First-principles data

Q: What does DFT-r2SCAN give for LuCo4B4 (P42/nmc, tetragonal)?
A: The max. atomic moment is 0.61 μB, the magnetisation μ0M is 0.00 T, the absolute DOS spin polarization at EF is 0.0 % and the energy of the lowest non-ferromagnetic order relative to the ferromagnetic state is -5 meV per magnetic atom.

Experimentally, Mn3As2 (C2/m) has an ordered moment of 4.48 μB (for Mn, give or take 0.13, the largest of four Mn sites, at 3 K, by neutron diffraction, on a powder) and a saturation moment per atom of 0.1938 μB (magnetometry).
Task: estimate the r²SCAN+rVV10 result for Mn3As2 (P-3m1).
Answer: max. atomic moment 4.27 μB, magnetisation μ0M 0.00 T and energy of the lowest non-ferromagnetic order relative to the ferromagnetic state -338 meV per magnetic atom

Q: What does DFT-r2SCAN give for 1T-Li2MnO2?
A: The max. atomic moment is 4.22 μB, the magnetisation μ0M is 0.00 T and the energy of the lowest non-ferromagnetic order relative to the ferromagnetic state is -31 meV per magnetic atom.

Task: estimate the DFT-r2SCAN result for K3BaMgSi (P-3m1, trigonal) (remark: the magnetic order is undecided).
Answer: max. atomic moment 0.08 μB, magnetisation μ0M 0.00 T, absolute DOS spin polarization at EF 0.0 % and energy of the lowest non-ferromagnetic order relative to the ferromagnetic state 4 meV per magnetic atom

Q: What does DFT-r2SCAN give for ScRu2Si2 (Pbcm, orthorhombic)?
A: The max. atomic moment is 0.66 μB, the magnetisation μ0M is 0.00 T, the absolute DOS spin polarization at EF is 0.0 % and the energy of the lowest non-ferromagnetic order relative to the ferromagnetic state is -10 meV per magnetic atom.

Task: estimate the DFT-r2SCAN result for LiCeGe (P-62m, hexagonal) (remark: the magnetic order is undecided).
Answer: max. atomic moment 1.01 μB, magnetisation μ0M 0.00 T, absolute DOS spin polarization at EF 0.0 % and energy of the lowest non-ferromagnetic order relative to the ferromagnetic state -3 meV per magnetic atom

Task: estimate the DFT-r2SCAN result for CoRh2IrS6 (R-3).
Answer: max. atomic moment 2.16 μB, magnetisation μ0M 0.00 T, absolute DOS spin polarization at EF 0.0 % and energy of the lowest non-ferromagnetic order relative to the ferromagnetic state -24 meV per magnetic atom

Q: What does DFT-r2SCAN give for LaVCrB6 (Imm2, orthorhombic)?
A: The max. atomic moment is 1.22 μB, the magnetisation μ0M is 0.00 T, the absolute DOS spin polarization at EF is 0.0 % and the energy of the lowest non-ferromagnetic order relative to the ferromagnetic state is -20 meV per magnetic atom.

Task: estimate the DFT-r2SCAN result for Na23Ba6B30 (P4mm, tetragonal) (remark: the magnetic order is undecided).
Answer: max. atomic moment 0.15 μB, magnetisation μ0M 0.01 T and absolute DOS spin polarization at EF 5 %

Q: What does DFT-r2SCAN give for Lu2S (R-3m, rhombohedral) (remark: the magnetic order is undecided)?
A: The max. atomic moment is 0.02 μB, the magnetisation μ0M is 0.03 T, the absolute DOS spin polarization at EF is 42 % and the energy of the lowest non-ferromagnetic order relative to the ferromagnetic state is 1.1 meV per magnetic atom.

Q: What does r²SCAN+U give for inverse spinel NiAl2O4 (Imma, orthorhombic)?
A: The max. atomic moment is 1.67 μB, the magnetisation μ0M is 0.00 T and the energy of the lowest non-ferromagnetic order relative to the ferromagnetic state is -7 meV per magnetic atom.

Q: What does r²SCAN+U give for MnFeO3 (P-1, triclinic)?
A: The max. atomic moment is 3.88 μB, the magnetisation μ0M is 0.23 T and the energy of the lowest non-ferromagnetic order relative to the ferromagnetic state is -147 meV per magnetic atom.